Computed values

Within DFT (LDA), Li$_4$TiO$_4$ (lithium orthotitanate) [Cmcm] (remark: doubtful) is found to have a directionally averaged hole effective mass (harmonic mean) of 2.250 m0.

Within SevenNet-l3i5 (machine-learned potential), PbHg$_3$Se$_2$Te$_2$ [Pm] (remark: without LO-TO splitting) is found to have a highest phonon wavenumber at q = 0 (without LO–TO splitting) of 153 cm^-1.

ordered In$_{0.5}$Ga$_{0.5}$Sb [P3m1] was studied in DFT-PBEsol, where its atomic volume equals 31.6 Å³/atom.

HfTa$_2$NbN$_4$ [P$\bar{6}$m2] (P$\bar{6}$m2 configuration, 20% heteroatomic pairs) was studied in DFT (r2SCAN) (remark: doubtful: it includes the strain energy of another functional's geometry), where its energy relative to the P3m1 ordering with 20% unlike pairs equals 2.521 meV/atom.

Within PET-OMat-S (machine-learned potential), CuHfTiSb3 [Pmm2] is found to have an atomic volume of 20.9 Å³/atom.

ordered Hf$_{0.5}$Zr$_{0.5}$GeO$_4$ [I$\bar{4}$m2] was studied in DFT-PBEsol, where its formation energy from the elements equals -2.69 eV/atom.

IrNi$_3$Si$_4$ [Pm] ((010) plane strained biaxially by +1.5%) was studied in DFT-PBEsol, where its atomic volume equals 12.6 Å³/atom.

Within DFT-PBEsol, ordered AlAs$_{0.75}$Sb$_{0.25}$ [R3m] (under biaxial strain of +3.6% in the (10$\bar{1}$0) plane, other dimensions fixed) is found to have a mean nearest-neighbour (NN) spacing of 2.538 Å, a shortest Sb–neighbor distance in the first coordination shell of 2.621 Å and a maximum first-shell Sb–neighbour separation r$_{max}$ of 2.738 Å.

Within hybrid DFT (HSE06), In3Cu5O4 [Pm] (remark: doubtful: the step to a band edge, which was taken from another method's bands, may not hold here) is found to have a calculated direct gap E$_g$,dir of 0.638 eV.

Experimentally, MgCl2 (R-3m) at ambient pressure has a volume of 21.88 Å³/atom (diffraction). Within PBE+D3(BJ), alpha-MgCl2 [R-3m] (at 4 GPa) is found to have an atomic volume of 19.6 Å³/atom.

FeNiF$_4$ [Cmmm] was studied in DFT-PBE, where its net magnetization equals 0.40 μB per atom.

Within r2SCAN+rVV10, hexagonal pentatantalum trisilicide [P6$_3$/mcm] ((0001) plane strained biaxially by -1%) is found to have an electronic DOS in a window of about ±0.4 eV centered on the Fermi energy of 0.560 states/eV per atom.

Measurements on NbPO5 (P4/n) find a volume of 11.97 Å³/atom (diffraction). NbPO$_5$ (niobium oxide phosphate) [Cc] was studied in DFT-PBE (remark: doubtful: the cell's symmetry or starting geometry may have kept it from a lower structure), where its atomic volume equals 12.0 Å³/atom.

Within DFT-PBEsol, ordered WGe$_{0.5}$Si$_{0.5}$O$_4$ [P$\bar{4}$m2] is found to have a volumetric mass density of 3.285 g/cc, a mean nearest-neighbour (NN) spacing of 1.747 Å, a cell length a of 6.180 Å, a unit cell dimension c of 7.892 Å and a ⟨d⟩ from the W site to its 4 NNs of 1.834 Å.

Within DFT (LDA), InB$_3$N$_4$ [Imm2] (at 3 GPa) is found to have an atomic volume of 10.0 Å³/atom.

Within DFT (r2SCAN), Mg$_4$HfSnO$_8$ [P2/m] is found to have an atomic volume of 11.1 Å³/atom.

ScNbP2Cl2 [P-6m2] was studied in PBE+D3(BJ), where its electronic DOS in a window of about ±0.2 eV centered on the Fermi energy equals 0.575 states/eV per atom.

Within PET-OMat-S (machine-learned potential), Co$_2$LaTaN$_4$ [I$\bar{4}$m2] (at 6 GPa) is found to have an atomic volume of 12.5 Å³/atom.

Within MACE-MPA-0 (machine-learned potential), Ag$_2$InScO$_4$ [P$\bar{3}$m1] is found to have an elastic constant C$_{44}$ of 13.20 GPa.

Within DFT (r2SCAN), Cs$_3$VF$_8$ [P6$_3$mc] is found to have a calculated band gap on the k-point mesh, which may exceed the true gap (0 if below 0.1 eV) of 1.16 eV.

Within DFT-PBE, ordered MnP$_{0.5}$As$_{0.5}$ [Pmc2$_1$] is found to have a cell length a of 3.304 Å, a length of lattice vector b of 5.960 Å, a unit cell dimension c of 5.327 Å, a volumetric mass density of 6.830 g/cc, a mean nearest-neighbour (NN) spacing of 2.303 Å and a shortest As–neighbor distance in the first coordination shell of 2.350 Å.

Within WC, NaAlGe [F$\bar{4}$3m] is found to have a calculated direct gap E$_g$,dir of 0.188 eV.

Within AM05, ordered In$_{0.25}$Ga$_{0.75}$P$_{0.25}$As$_{0.75}$ [Pm] ([010] axis strained uniaxially by -1.5%) (remark: doubtful: the gap is so narrow that the bands may be crossed or inverted) is found to have a calculated E$_{gap}$ of 0.10 eV.

Within DFT-PBEsol, ordered Mg$_{0.75}$Cd$_{0.25}$CuO$_2$ [Pm] is found to have a formation energy from the elements of -1.32 eV/atom.

rock-salt niobium(IV) carbide (at the lattice parameters of NbN) was studied in WC, where its electronic DOS in a window of about ±0.2 eV centered on the Fermi energy equals 0.353 states/eV per atom and its ⟨v$_F$⟩ equals 8.326 10⁵ m/s.

Within DFT-PBEsol, Zr2CN [Fd-3m] is found to have an electronic DOS in a window of about ±0.4 eV centered on the Fermi energy of 0.251 states/eV per atom and an energy difference ΔE with respect to the R$\bar{3}$m ordered configuration of 0.043 meV/atom.

Within SCAN, SbB$_7$N$_8$ [Amm2] is found to have a calculated E$_{gap}$ of 0.00 eV.

ZnSiN2 [P3m1] was studied in DFT-PBEsol, where its cell length a equals 3.044 Å, its unit cell dimension c equals 5.210 Å, its volumetric mass density equals 4.825 g/cc, its mean nearest-neighbour (NN) spacing equals 1.781 Å, its shortest Zn–neighbor distance in the first coordination shell equals 1.938 Å and its maximum first-shell Zn–neighbour separation r$_{max}$ equals 2.083 Å.

Within Stillinger-Weber (force field), ordered CdS$_{0.5}$Te$_{0.5}$ [R3m] (remark: without LO-TO splitting) is found to have a highest phonon wavenumber at q = 0 (without LO–TO splitting) of 347 cm^-1.

W$_2$Co$_2$CS [Pmn2$_1$] was studied in DFT-PBE, where its cell length a equals 3.914 Å, its length of lattice vector b equals 5.239 Å, its unit cell dimension c equals 6.769 Å, its volumetric mass density equals 12.67 g/cc and its mean nearest-neighbour (NN) spacing equals 2.031 Å.

Within DFT-PBE, Cd$_3$Al [P4/mmm] is found to have an electronic DOS in a window of about ±0.2 eV centered on the Fermi energy of 0.385 states/eV per atom, an elastic constant C$_{11}$ of 48.85 GPa, an elastic constant C$_{12}$ of 57.36 GPa, an elastic constant C$_{13}$ of 37.91 GPa, an elastic constant C$_{33}$ of 80.83 GPa and an elastic constant C$_{44}$ of 3.86 GPa.

TiCuAl$_2$ [Imm2] was studied in DFT-PBE, where its electronic DOS in a window of about ±0.2 eV centered on the Fermi energy equals 0.880 states/eV per atom, its ⟨v$_F$⟩ equals 3.246 10⁵ m/s, its DOS spin polarization near E$_F$ equals -3.24 %, its maximum local spin moment equals 0.134 Bohr magnetons, its Drude ħω_p (rms average over x, y and z) equals 4.675 eV and its ρ$_{0λ}$ averaged over transport directions equals 9.037 10⁻¹⁶ Ω m².